DFT results

formula; symmetry; theory; remark; result; expt.
orthorhombic cesium lead bromide; -; rev-vdW-DF2; it relaxed far from the starting structure; "isotropic modulus of rigidity 6.55 GPa; isotropic Young's modulus 17.5 GPa; Poisson's ratio (polycrystalline average) 0.335; elastic stiffness constant C11 30.5 GPa; elastic stiffness constant C12 12.8 GPa; elastic stiffness constant C13 17.1 GPa"; Young's modulus 15.8 GPa
anglesite (lead sulfate); -; optB86b-vdW; -; formation enthalpy -1.55 eV atom⁻¹; formation enthalpy -919.94 kJ/mol (anglesite, 298 K)
C15 LuRh2; Fd-3m; rVV10; -; formation enthalpy -0.72 eV atom⁻¹; -
monoclinic CuNb₃O₈; P2₁/c; HSEsol; -; formation enthalpy -2.50 eV atom⁻¹; -
cubic Cd₄As₂Br₃; Pa-3; rev-vdW-DF2; -; cell volume per atom 28.6 Å3/atom; volume 27.95 Å³/atom (150 K, diffraction)
olivine lithium manganese phosphate; -; PBE0; in its own antiferromagnetic order; net magnetic moment μ 0.00 Bohr magnetons per atom; -
orthorhombic Ag₂GeS₃; Cmc2₁; HSE06+D3; -; computed smallest direct band-gap energy E_g,dir 1.95 eV; smallest direct gap 2.13 eV (powder, UV-vis diffuse reflectance)
delafossite cuprous chromite; -; LDA; in its own antiferromagnetic order; net magnetic moment μ 0.00 Bohr magnetons per atom; -